HSEsol predicts that In_Sn in Zr5Sn3C (space group P63/mcm) (1 in 12) has a density of states within about 0.4 eV of the Fermi level of 0.449 states/eV per atom.

DD-RSH-CAM gives ordered Mg0.4Cd0.6S (space group R3m) a computed widest gap near the Fermi level of 3.381 eV and a computed gap between filled and empty levels of 3.381 eV.

HSE06 gives Sc5NO5(100) (space group C2/m) (14.0 Å film) (remark: doubtful: it includes the strain energy of another functional's geometry) a surface energy of 2.4 J/m2.

PET-OMat-S (machine-learned potential) predicts that BeZnTe2 (space group Cm) has a volume of 26 Å³/atom.

HSE06 gives Si_As in BaZrAs2O8 (space group P-3) (1 in 6) a computed widest gap near the Fermi level of 4.853 eV, a computed gap between filled and empty levels of 1.248 eV, a net spin moment of the cell of 1 μB and a largest spin moment on one atom of 0.628 μB.

LDA gives Bi_Mo in molybdenum trioxide-II (25% Bi) a net spin moment of the cell of 0.993 μB.

r2SCAN+rVV10 predicts that Pb substituting for Y (site 1 of 2) in La3YO6 (space group R-3) (1 in 4) has a computed widest gap near the Fermi level of 1.999 eV and a computed gap between filled and empty levels of 0.447 eV.

r2SCAN gives Os_Ru in MgRu2Ge2 (space group I4/mmm) (1 in 10) a substitution energy of 0.7 eV.

r2SCAN gives La_Eu (site 3 of 3) in europium(III) oxide (space group C2/m) (1 in 12) a density of states within about 0.4 eV of the Fermi level of 0.505 states/eV per atom, a spin polarisation near the Fermi level of 99.98 %, a net spin moment of the cell of 66 μB and a largest spin moment on one atom of 6.058 μB.

r2SCAN predicts that alpha-vanadium pentoxide(100) (space group Pmmn) (8.8 Å film) has a surface energy of 0.8 J/m2.

PET-OMat-S (machine-learned potential) gives the (100) surface of MnNi2Zn (space group I4/mmm) (7.5 Å film) a surface energy of 1.9 J/m2.

PBEsol predicts that Fe5Zn (space group Cmmm) has a density of states within about 0.2 eV of the Fermi level of 0.819 states/eV per atom, a spin polarisation near the Fermi level of -3.59 % and a largest spin moment on one atom of 2.284 μB.

r2SCAN gives TaNbIn (space group I4mm) a lattice constant a of 3.495 Å and a lattice constant c of 9.445 Å.

PET-MAD-S 1.6 (machine-learned potential) predicts that Hf6PtSe2 (space group P-62m) has a lowest optical phonon at the zone centre (negative if imaginary) of 62.48 cm⁻¹.

r2SCAN gives a neutral Sn-on-Bi antisite (site 1 of 2) in In12SnBi3 (space group P4/mmm) (32-atom cell, from the pure elements) (remark: doubtful: it relaxed to a cell whose proportions differ from the given one's by over 8%) a formation energy of 0.2 eV.

HSE06 gives CsTlTe(11-20) (space group P3m1) (12.4 Å film) a mean distance to the nearest neighbour of 3.317 Å, a distance between the film's outermost nuclei of 10.63 Å and a shortest distance between two atoms of 3.007 Å.

HSE06 predicts that neutral In_Y in Y3PtAuAgIn3 (space group P3) (27-atom cell, from the pure elements) (remark: doubtful: it includes the strain energy of another functional's geometry) has a formation energy of 2.1 eV.

PBEsol gives Ca3PdIn3Sn2 (space group P-62m) a computed band gap of 0.0 eV.

HSE06 predicts that BaSr4Ca8 (space group C2/m) has a computed band gap of 0.0 eV.

HSE06 predicts that Bi_Se (next to 2 As) in arsenic pentaselenide (space group Fdd2) (1 in 20) has a computed widest gap near the Fermi level of 0.402 eV and a computed gap between filled and empty levels of 0.000 eV.

HSE06 gives Al_Si (site 5 of 5) in Si5C7 (space group Pm) (1 in 20) a computed widest gap near the Fermi level of 1.022 eV and a computed gap between filled and empty levels of 0.000 eV.

PBE0 gives Ni substituting for Mg in MgAl2O4 (space group Cmcm) (1 in 6) a computed widest gap near the Fermi level of 5.624 eV, a computed gap between filled and empty levels of 5.624 eV, a net spin moment of the cell of 2 μB and a largest spin moment on one atom of 1.714 μB.

r2SCAN predicts that Ru6NiAl7 (space group R-3) has a lattice constant a of 11.11 Å and a lattice constant c of 5.136 Å.

vdW-DF3-opt1 gives a 2D slab of HfNb2Te6 (space group C2/m) (1 layer) (remark: doubtful: it includes the strain energy of another functional's geometry) a formation energy of -0.5 eV/atom.

r2SCAN+D3(BJ) gives neutral V_Ga (site 6 of 6) in ordered GaTe0.5Se0.5 (space group P3m1) (36-atom cell) a computed gap between filled and empty levels of 0.000 eV and a computed widest gap near the Fermi level of 0.203 eV. As measured, GaTe0.5Se0.5 (alloy, monoclinic, C2/m) has a band gap of 1.8 eV (nanostructure, photoluminescence).

vdW-DF2 predicts that La_Sc in discandium carbide (space group P-3m1) (1 in 18) has a substitution energy of 1.0 eV.

LDA predicts that Zr4NiGe(100) (space group I422) (9.7 Å film) (remark: doubtful: it includes the strain energy of another functional's geometry) has a surface energy of 2.3 J/m2.

HSE12 gives K2RuF2Cl4 (space group C2/m) a computed gap between filled and empty levels of 2.859 eV and a largest spin moment on one atom of 1.372 μB.

PBEsol+D3 gives wurtzite-stannite Cu2HgSiS4 a computed widest gap near the Fermi level of 0.899 eV and a computed gap between filled and empty levels of 0.899 eV.

r2SCAN+rVV10 predicts that S_Se (next to 1 Mo and 2 Ti) in TiMo3Se3Te5 (space group P1) (1 in 6) has a lattice constant a of 3.482 Å, a lattice constant b of 6.047 Å, a lattice constant c of 14.05 Å, a mean distance from the doped site to its 3 nearest neighbours of 2.392 Å and a change in volume per atom of -0.579 %.

PBEsol predicts that AuInTe2 (space group P21) has a lattice constant a of 6.649 Å, a lattice constant b of 4.439 Å and a lattice constant c of 7.729 Å.

r2SCAN gives Ti4C3O (space group Pm-3m) a transverse speed of sound in a polycrystal of 6.260 km/s and an elastic Debye temperature of 954.6 K.